Simulation summary

* Hf₃Rh₂IrGa₃ (P6̄2m, No. 189): r²SCAN volume 16.6 Å3/atom
* La₂PdZn₅ (Cmcm, No. 63): r²SCAN volume 20.4 Å3/atom
* Ca₆Co(CN₂)₂N₃ (P2₁2₁2, No. 18): r²SCAN volume 14.7 Å3/atom
* Ti₃Al (Pm3̄n, No. 223): r²SCAN volume 16.8 Å3/atom; vs experiment: Ti3Al (P63/mmc): volume = 16.72 Å³/atom (300 K, diffraction)
* BaMgAgAs₂ (I4̄m2, No. 119): r²SCAN volume 24.5 Å3/atom
* Cu₂IBr₄ (P1, No. 1): r2SCAN+rVV10 volume 28.9 Å3/atom
* ordered Mg₀.₈Zn₀.₂Pt₃ (P4/mmm, No. 123): r²SCAN volume 15.1 Å3/atom
* TiIrAl₃ (Pm3̄m, No. 221): r²SCAN volume 15.4 Å3/atom
* Na₂B₂Se₇ (C2/c, No. 15): r²SCAN volume 24.0 Å3/atom; vs experiment: volume = 23.54 Å³/atom (diffraction)
* LiCd₃ (P6₃/mmc, No. 194): r²SCAN volume 19.6 Å3/atom
* Ca₂Pt₆AlB (R3̄m, No. 166): r²SCAN volume 17.6 Å3/atom
* PuMg2H7 (P41212): r²SCAN volume 8.8 Å3/atom